Calculated properties

When the (10-10) surface of YCoGa (P-62m) (11.9 Å film) is calculated with HSE06 (remark: doubtful: it includes the strain energy of another functional's geometry), the surface energy σ is 1.51 J m-2. When Ti2NiAs (#11) is calculated with MACE-MPA-0 (machine-learned potential), the atomic volume is 14.8 Å³ per atom. We ran HSE12 on the Ga6PAs5(100) surface (#5) (11.9 Å thick film) and found that its electron affinity is 3.75 eV. When Fe_Ir in Cs2IrClBr5 (#107) (substituted fraction x = 1/4) is calculated with r2SCAN+rVV10, the substitution energy is -0.85 eV. We ran HSE06 on a neutral F interstitial in CsAgZrF6 (P312) (27-atom cell) and found that its computed maximum gap around the Fermi energy is 3.343 eV, its computed HOMO-LUMO gap is 2.357 eV, its total spin moment per cell is 1 Bohr magnetons and its largest local spin magnetic moment μ_spin is 0.632 Bohr magnetons. When In substituting for Si in Zr2Si2TeSe (P4mm) (1 in 8) is calculated with r2SCAN+rVV10, the density of states within about 0.4 eV of the Fermi energy is 0.236 states/eV per atom. We ran HISS on YSbS3 (#11) and found that its electron effective mass is 0.70 mₑ. We ran PBEsol on Bi substituting for Be in zinc-blende BeS (F-43m) (6.25% Bi) (remark: doubtful: the moment doesn't fit the electron count, so bands are partly filled on this k-mesh) and found that its total spin moment per cell is 0.778 Bohr magnetons and its largest local spin magnetic moment μ_spin is 0.110 Bohr magnetons. We ran HSE06 on the (100) surface of Pt2AuGa2 (P4/mbm) (3.7 Å film) and found that its density of states within about 0.2 eV of the Fermi energy is 0.360 states/eV per atom. When Ti3Fe5RuSiGe2 (#8) is calculated with r2SCAN, the isotropic aggregate V_S is 4.296 km/s and the Debye temperature Θ_D from the average sound velocity is 619.9 K. When the ScZr2Co(100) surface (#62) (6.2 Å thick film) is calculated with PBEsol, the computed energy gap is 0.00 eV. When Va_Se[0] (site 2 of 3) in Y6ZnSe5 (#12) (cell size N_atoms = 36) is calculated with PBEsol, the density of states within about 0.4 eV of the Fermi energy is 0.437 states/eV per atom. When the Nb5Al(010) surface (#65) (13.6 Å thick film) is calculated with HSE06, the computed energy gap is 0.00 eV. We ran PBEsol on the (11-20) surface of Na2AgAuTe2 (P-6m2) (9.3 Å film) and found that its computed direct gap E_g,dir is 1.991 eV. We ran DD-r2SCANH on zinc-blende BaS and found that its computed energy gap is 4.61 eV. Measurements on BaS (Fm-3m) find an optical gap of 3.88 eV (at an unstated temperature). We ran SCAN+rVV10 on Rh substituting for Cd in stannite Cu2CdGeSe4 (I-42m) (1 in 5) (remark: doubtful: the moment doesn't fit the electron count, so bands are partly filled on this k-mesh) and found that its total spin moment per cell is 0.845 Bohr magnetons and its largest local spin magnetic moment μ_spin is 0.372 Bohr magnetons. We ran r2SCAN+D3(BJ) on an atomically thin sheet of NbTi2Mo2S10 (#8) (thickness 1 layer) and found that its workfunction is 6.18 eV. When SrNi4Ga2 (#140) is calculated with PBEsol, the min. optical phonon freq. at Γ (imag. as negative) is 44.80 cm^-1. When the (001) surface of MgAgBi (P4/nmm) (6.9 Å film) is calculated with LDA (remark: doubtful: it includes the strain energy of another functional's geometry), the surface energy σ is 0.44 J m-2. When PdNiCu2 (#166) is calculated with PBEsol, the min. optical phonon freq. at Γ (imag. as negative) is 79.35 cm^-1. When Pb_In (site 1 of 6) in In6GaAs5Sb2 (#8) (substituted fraction x = 1/18) is calculated with HSE06, the computed HOMO-LUMO gap is 0.000 eV. We ran r2SCAN+rVV10 on the TiVC(100) surface (#119) (6.2 Å thick film) and found that its surface energy σ is 2.39 J m-2. We ran r2SCAN+SOC on Y substituting for Ti in Ti2Ag (I4/mmm) (1 in 18) and found that its density of states within about 0.4 eV of the Fermi energy is 0.672 states/eV per atom. When the BaMgAu(101) surface (#129) (7.9 Å thick film) is calculated with HSE06, the density of states within about 0.2 eV of the Fermi energy is 0.586 states/eV per atom. When the Zr2Rh2In(100) surface (#127) (11.2 Å thick film) is calculated with r2SCAN+D3(BJ)-ATM+SOC, the surface energy σ is 2.00 J m-2. When Ag substituting for Sr in SrTa2O6 (Pnma) (1 in 4) is calculated with HSE06, the computed maximum gap around the Fermi energy is 2.628 eV, the computed HOMO-LUMO gap is 1.295 eV, the total spin moment per cell is 1 Bohr magnetons and the largest local spin magnetic moment μ_spin is 0.483 Bohr magnetons. Experimentally, undoped SrTa2O6 (orthorhombic, Pnma) has a band gap of 4.4 eV. When the La3NiSi3(010) surface (#44) (8.7 Å thick film) is calculated with r2SCAN+rVV10, the workfunction is 3.29 eV. We ran r2SCAN on the YPd2Si2(100) surface (#139) (6.1 Å thick film) and found that its workfunction is 4.26 eV. We ran HSE06 on the CsPbBiCl6(11-20) surface (#149) (3.7 Å thick film) and found that its surface energy σ is 0.16 J m-2. We ran r2SCAN on Mo_W[0] in WMoGeSi3 (#99) (pure-element reservoirs, 24-atom supercell) and found that its defect formation energy is -0.50 eV. We ran PBEsol+DMFT on Va_Co[0] in Co3Si (#221) (cell size N_atoms = 32) and found that its largest lasting magnetic moment of any d shell in the paramagnetic regime is 0.647 Bohr magnetons and its largest unscreened (instantaneous) d-shell local moment is 1.549 Bohr magnetons. When the (11-20) surface of Mg2STe (R3m) (8.5 Å film) is calculated with mTASK, the electron affinity is 1.20 eV.